Simulation summary

calcite-type BaCO3 / DFT-PBEsol / volume: 16.7 Å³ per atom [experimental value: BaCO3 (Pnma): volume 15.23 Å³/atom (diffraction)]
ordered MnP0.5As0.5 (space group Pmn21), under biaxial strain of -3% in the (001) plane / MACE-MPA-0 (machine-learned potential) / volume: 12.4 Å³ per atom
Fe2MnO4 (space group Fd-3m) / DFT-PBEsol / volume: 9.6 Å³ per atom [experimental value: volume 10.96 Å³/atom (diffraction)]
low cristobalite (O2Si) / DFT-PBEsol / volume: 14.9 Å³ per atom [experimental value: volume 14.36 Å³/atom (301 K, diffraction)]